Computed values

PBEsol run on Cr3Si-type GeV3, under uniaxial strain of -0.5% in the [001] direction finished: volume per atom = 13.0 Å3/atom [experiment: unstrained GeV3 (Pm-3n): volume = 13.61 Å³/atom (diffraction)]
rev-vdW-DF2 run on KRhSe2 (No. 166), cell parameters taken from RbRhSe2 finished: calculated Eg (direct) = 0.871 eV
PBEsol run on F4InY (No. 15) finished: static k value = 16.7
r²SCAN+D3(BJ)-ATM+SOC run on BGa2InP4 (No. 8) finished: volume per atom = 19.0 Å3/atom
PET-OMat-S (machine-learned potential) run on Nb4Pt (No. 69) finished: bulk modulus K = 184 GPa
HISS run on IrCo7 (Fm-3m), on the lattice of IrRh7 finished: calculated bandgap energy = 0.00 eV
PBEsol run on GaAlBAs3 (Imm2) finished: ΔEf = -0.09 eV atom⁻¹
PBEsol+D3(BJ) run on AcO6ScTe (No. 149) (remark: without LO-TO splitting) finished: highest-frequency Γ mode without LO–TO splitting = 685 cm^-1
PBEsol run on Sr2AuP (R3m) finished: isotropic aggregate VS = 1.752 km s⁻¹, Debye characteristic temperature from elastic data = 186.1 K
r²SCAN+rVV10 run on Ag2Cu3Ir (No. 164) finished: volume per atom = 13.8 Å3/atom
PBEsol+D3(BJ) run on HgMg2STe2 (No. 44) finished: calculated bandgap energy = 1.12 eV
WC run on PtCuGa4 (P4/mmm) finished: calculated bandgap energy = 0.00 eV
PBEsol run on Nb3Ta4 (No. 191), (0001)-plane biaxial strain: -3.6%, cell clamped out of plane (remark: without LO-TO splitting) finished: highest-frequency Γ mode without LO–TO splitting = 373 cm^-1
vdW-DF3-opt2 run on Au2HfIr (No. 123) finished: N(E) within ~0.2 eV of EF = 0.727 states/eV per atom, ⟨vF⟩ = 3.263 10⁵ m/s
PET-OMat-S+D3(BJ) (machine-learned potential) run on Au3BiKNa2Sb (No. 160) (remark: without LO-TO splitting) finished: highest-frequency Γ mode without LO–TO splitting = 188 cm^-1
r2SCAN run on Cu2HfSTe2 (No. 12) finished: electron effective mass m* = 1.01 m0
HSE06 run on ordered AlP0.5Sb0.5 (No. 26) finished: calculated Eg (direct) = 1.456 eV
r²SCAN+SOC run on AlSc2Zn3 (No. 8) finished: volume per atom = 17.5 Å3/atom
LDA run on AsMg2Ni4P3 (No. 38) finished: N(E) within ~0.2 eV of EF = 0.418 states/eV per atom
vdW-DF-C09 run on AlGa4InP4Sb2 (No. 1) (remark: doubtful) finished: electron effective mass m* = 0.08 m0
TASK run on monoclinic Cu2GeS3, +0.75% (001) biaxial strain finished: calculated bandgap energy = 0.71 eV [experiment: unstrained Cu2GeS3 (Cc): band gap = 1.59 eV (exciton photoluminescence)]
PET-OMAD-S+D3(BJ) (machine-learned potential) run on Ga2LiNaSe4 (No. 82) finished: volume per atom = 23.6 Å3/atom
MACE-MPA-0 (machine-learned potential) run on Al2S5SeZn3 (No. 146) (remark: without LO-TO splitting) finished: highest-frequency Γ mode without LO–TO splitting = 405 cm^-1
LDA run on Al3Mg2Rh (No. 166) finished: N(E) within ~0.2 eV of EF = 0.333 states/eV per atom
PBEsol run on ilmenite-type CuO3V (No. 148) finished: volume per atom = 9.7 Å3/atom
PBEsol run on PtPd2 (P-3m1) finished: N(E) within ~0.2 eV of EF = 1.944 states/eV per atom, ⟨vF⟩ = 3.065 10⁵ m/s, ħω_p (directional average) = 7.344 eV, ħω_p,ab = 7.435 eV, Drude ħω_p (c-axis component) = 7.160 eV, ρ0λ averaged over transport directions = 4.365 10⁻¹⁶ Ω m²
HSE06 run on rhombohedral N3Na, starting from the R3m structure finished: calculated Eg (direct) = 5.895 eV, total energy with respect to the R-3m structure = -0.18 meV atom⁻¹
SOGGA run on CaLiScIn (F-43m) finished: N(E) within ~0.2 eV of EF = 0.726 states/eV per atom, ⟨vF⟩ = 3.075 10⁵ m/s, GH = 28.70 GPa, polycrystalline Young's modulus (Hill) = 70.57 GPa, single-crystal elastic constant C11 = 65.63 GPa, single-crystal elastic constant C12 = 32.39 GPa
HSEsol run on VWCr2 (Fm-3m) finished: calculated bandgap energy = 0.00 eV
r2SCAN run on Ta2WNb (F-43m) finished: bulk modulus K = 222 GPa
LDA run on S2Sn (No. 137) finished: volume per atom = 23.9 Å3/atom
PET-OMAD-S (machine-learned potential) run on CsGaH2 (No. 63) (remark: without LO-TO splitting) finished: highest-frequency Γ mode without LO–TO splitting = 1576 cm^-1